LiBiTe2 in R-3m / B1WC / calculated direct gap Eg,dir 1.752 eV
YCuTe₂ in P2/m / HSE06 / calculated direct gap Eg,dir 1.218 eV
AcCuOTe in P4/nmm, +2% biaxial strain parallel to (001) / TM / calculated direct gap Eg,dir 0.953 eV
YGa₂AlN₄ in Pmm2, using the ScGa₂AlN₄ cell parameters / DD-PBE0 / calculated direct gap Eg,dir 3.888 eV
Hf₂SiN₄ in P3̄m1 / HISS / calculated direct gap Eg,dir 0.632 eV
BiSb₃Se₂Te₄ in R3m / MN15 / calculated direct gap Eg,dir 1.290 eV
YScAl2N4 in C2/m / HSE12s / calculated direct gap Eg,dir 2.981 eV
KLi₂F₃ in Immm, -1.6% biaxial strain parallel to (010) / HISS / calculated direct gap Eg,dir 10.80 eV / E_strain 1.662 meV/atom / average in-plane stress (tensile positive) -1.511 GPa
montroydite (HgO) in Pnma / HSE06+D3(BJ) / calculated direct gap Eg,dir 2.714 eV
digallium pentatelluride in I4/m, (001) in-plane biaxial strain of +2.4%, no out-of-plane cell relaxation / MGGAC / calculated direct gap Eg,dir 1.964 eV; vs experimental value: Ga2Te5 (I4/m): smallest direct gap = 1.36 eV (film, optical absorption corrected for scattering)
Sr₂SH₂ in I4/mmm / r2SCAN / calculated direct gap Eg,dir 3.134 eV
3R-copper indium oxide, +1.2% shear deformation between [112̄0] and [11̄00] / HISS / calculated direct gap Eg,dir 3.685 eV / E_strain 0.382 meV/atom / τ 0.755 GPa
C3S in P4̄3m / PBEsol / calculated direct gap Eg,dir 3.398 eV
Hf₂S₃Se in Pm, -0.75% biaxial strain parallel to (100) / HSE06+D3 / calculated direct gap Eg,dir 1.615 eV / E_strain 1.478 meV/atom / average in-plane stress (tensile positive) -1.254 GPa
Ba₃Sc₄O₉ in R3̄ / DD-r²SCANH / calculated direct gap Eg,dir 6.270 eV
rock salt sodium bromide / LDA / calculated direct gap Eg,dir 4.080 eV; vs experimental value: band gap = 7.5 eV (rock-salt, approximate)
CaCdSn₂O₆ in Imm2 / HSEsol+SOC / calculated direct gap Eg,dir 3.160 eV
In₄S₄TeSe in Imm2 / HSE06 / calculated direct gap Eg,dir 2.497 eV
BaPtAs2O8 in C2/m / QSGW / calculated direct gap Eg,dir 5.010 eV
MgZnO2 in P-6m2 / HSE06 / calculated direct gap Eg,dir 3.648 eV; vs experimental value: MgZnO2 (alloy, P63mc): band gap = 4.5 eV (film)
MgPb₂Zn₂Se₅ in I4̄m2 / HISS / calculated direct gap Eg,dir 1.793 eV
Ta2O5 in Cmmm, +3.6% shear strain between [100] and [010] / PBEsol / calculated direct gap Eg,dir 2.841 eV; vs experimental value: unstrained Ta2O5 (Amm2): band gap = 4.0 eV (powder, diffuse reflectance)
Y₃Sc₂AlN₆ in P3m1 / HSE06 / calculated direct gap Eg,dir 1.816 eV
LiCl₂ in P1̄ / r²SCAN50 / calculated direct gap Eg,dir 7.425 eV